DFT results

According to r²SCAN, Sc3GaC in P6_3/mmc, hexagonal has a density of 3.964 g/cm³, a mean distance to the nearest neighbour of 2.391 Å, a lattice constant a of 6.257 Å, a lattice constant c of 5.353 Å and a mean distance from the C site to its 6 nearest neighbours of 2.206 Å.
At the PBEsol level, CsBe2BO3F2 in R32, rhombohedral shows a density of 3.374 g/cm³, a mean distance to the nearest neighbour of 1.625 Å, a lattice constant a of 4.466 Å, a lattice constant c of 21.18 Å and a mean distance from the Cs site to its 6 nearest neighbours of 2.950 Å. As measured, it has a = 4.439, c = 21.125 Å (single crystal).
According to r²SCAN, BaCaCdP2 in Cmc2_1, orthorhombic has a density of 4.387 g/cm³, a mean distance to the nearest neighbour of 2.813 Å, a lattice constant a of 4.343 Å, a lattice constant b of 17.44 Å, a lattice constant c of 7.033 Å and a mean distance from the P site to its first shell of neighbours of 2.936 Å.
According to PBEsol, YZn in Cmcm, orthorhombic has a density of 5.718 g/cm³, a mean distance to the nearest neighbour of 2.845 Å, a lattice constant a of 3.631 Å, a lattice constant b of 11.17 Å, a lattice constant c of 4.418 Å and a mean distance from the Zn site to its 2 nearest neighbours of 2.686 Å.
According to HSE06, MoO3 in Pbcm, orthorhombic has a density of 4.224 g/cm³, a mean distance to the nearest neighbour of 1.748 Å, a lattice constant a of 4.005 Å, a lattice constant b of 7.761 Å, a lattice constant c of 7.281 Å and a mean distance from Mo to its 6 nearest neighbours of 1.949 Å. In experiments on MoO3 (orthorhombic, Pnma), the density is 4.69 g/cm³.
According to r²SCAN, SrCo2Ge2 in I4/mmm, tetragonal has a density of 6.671 g/cm³, a mean distance to the nearest neighbour of 2.497 Å, a lattice constant a of 3.987 Å, a lattice constant c of 10.98 Å and a mean distance from the Co site to its 4 nearest neighbours of 2.314 Å. Experiment gives it a = 4.08, c = 10.65 Å.
According to PBEsol, Ba2CaSnTe4 in P2/m, monoclinic has a density of 5.380 g/cm³, a mean distance to the nearest neighbour of 3.259 Å, a lattice constant a of 8.113 Å, a lattice constant b of 4.676 Å, a lattice constant c of 8.137 Å and a β of the conventional cell of 109.3 °.
At the r²SCAN level, Al5NP3As in R3m, rhombohedral shows a density of 2.793 g/cm³, a mean distance to the nearest neighbour of 2.234 Å, a lattice constant a of 3.758 Å and a mean distance from the Al site to its first shell of neighbours of 2.295 Å.
According to HSE06, Cu2HgSiS4 in Pc, monoclinic has a density of 5.120 g/cm³, a mean distance to the nearest neighbour of 2.235 Å, a lattice constant a of 6.303 Å, a lattice constant b of 6.604 Å, a lattice constant c of 9.819 Å and a β of the conventional cell of 129.8 °. When Cu2HgSiS4 (orthorhombic, Pmn21) is measured, the density is 5.2271 g/cm³ (X-ray density).
At the HSE06 level, Cs3NaS in Pm-3m, cubic shows a density of 2.339 g/cm³, a mean distance to the nearest neighbour of 3.711 Å, a lattice constant a of 6.855 Å and a mean distance from the S site to its 6 nearest neighbours of 3.427 Å.
According to r²SCAN, wolframite-type ScTaO4 has a density of 6.891 g/cm³, a mean distance to the nearest neighbour of 1.952 Å, a lattice constant a of 4.807 Å, a lattice constant b of 5.690 Å, a lattice constant c of 5.111 Å and a β of the conventional cell of 91.41 °.
According to r²SCAN, BaPd2Al3 in P6/mmm, hexagonal has a density of 5.944 g/cm³, a mean distance to the nearest neighbour of 2.772 Å, a lattice constant a of 5.812 Å, a lattice constant c of 4.118 Å and a mean distance from the Pd site to its 6 nearest neighbours of 2.656 Å.
According to r²SCAN, YbPdAg4 in F-43m, cubic has a density of 10.37 g/cm³, a mean distance to the nearest neighbour of 2.871 Å, a lattice constant a of 7.695 Å and a mean distance from the Ag site to its 6 nearest neighbours of 2.720 Å.
According to r²SCAN, BaRh2Sb2 in I4/mmm, tetragonal has a density of 7.785 g/cm³, a mean distance to the nearest neighbour of 2.797 Å, a lattice constant a of 4.300 Å, a lattice constant c of 13.53 Å and a mean distance from the Sb site to its 4 nearest neighbours of 2.596 Å.
At the r²SCAN level, YNi4Ga in Cmmm, orthorhombic shows a density of 7.902 g/cm³, a mean distance to the nearest neighbour of 2.494 Å, a lattice constant a of 4.953 Å, a lattice constant b of 8.399 Å, a lattice constant c of 3.974 Å and a mean distance from the Ga site to its 8 nearest neighbours of 2.441 Å.
At the r²SCAN level, double perovskite La2FeCoO6 in R-3, rhombohedral shows a density of 7.070 g/cm³, a mean distance to the nearest neighbour of 2.032 Å, a lattice constant a of 5.488 Å, a lattice constant c of 13.20 Å and a mean distance from the Co site to its 6 nearest neighbours of 1.922 Å.
According to r2SCAN+D3(BJ), NbSn3Se8 in P2/m, monoclinic has a density of 5.845 g/cm³, a mean distance to the nearest neighbour of 2.661 Å, a lattice constant a of 6.669 Å, a lattice constant b of 3.758 Å, a lattice constant c of 12.25 Å and a β of the conventional cell of 90.17 °.
According to r²SCAN, Zn3IrAu2 in P4/mmm, tetragonal has a density of 14.52 g/cm³, a mean distance to the nearest neighbour of 2.666 Å, a lattice constant a of 3.009 Å, a lattice constant c of 9.882 Å and a mean distance from the Zn site to its 14 nearest neighbours of 2.869 Å.
At the PBEsol level, SrRhIrGe2 in I-4m2, tetragonal shows a density of 9.438 g/cm³, a mean distance to the nearest neighbour of 2.610 Å, a lattice constant a of 4.170 Å, a lattice constant c of 10.69 Å and a mean distance from the Rh site to its 4 nearest neighbours of 2.448 Å.
At the HSE06 level, Pb3ZnSeTe3 in Amm2 shows a density of 7.219 g/cm³, a mean distance to the nearest neighbour of 2.810 Å, a lattice constant a of 4.462 Å, a lattice constant b of 12.07 Å, a lattice constant c of 9.808 Å and a mean distance from the Zn site to its 4 nearest neighbours of 2.733 Å.
According to HSE06, CsKSb2SSe3 in P1, triclinic has a density of 3.739 g/cm³, a mean distance to the nearest neighbour of 2.744 Å, a lattice constant a of 7.046 Å, a lattice constant b of 7.055 Å, a lattice constant c of 7.150 Å and a mean distance from K to its 6 nearest neighbours of 3.539 Å.
At the r²SCAN level, NaLi5H4At2 in C222, orthorhombic shows a density of 4.128 g/cm³, a mean distance to the nearest neighbour of 2.260 Å, a lattice constant a of 5.912 Å, a lattice constant b of 11.06 Å, a lattice constant c of 5.927 Å and a mean distance from Na to its 2 nearest neighbours of 2.332 Å.
According to r²SCAN, Ta2TiMo9 in Immm, orthorhombic has a density of 11.04 g/cm³, a mean distance to the nearest neighbour of 2.720 Å, a lattice constant a of 4.475 Å, a lattice constant b of 8.990 Å, a lattice constant c of 9.518 Å and a mean distance from Ti to its 14 nearest neighbours of 2.924 Å.
At the r²SCAN level, ScZrCu2 in P4mm, tetragonal shows a density of 6.349 g/cm³, a mean distance to the nearest neighbour of 2.677 Å, a lattice constant a of 3.272 Å, a lattice constant c of 6.431 Å and a mean distance from the Sc site to its 5 nearest neighbours of 2.776 Å.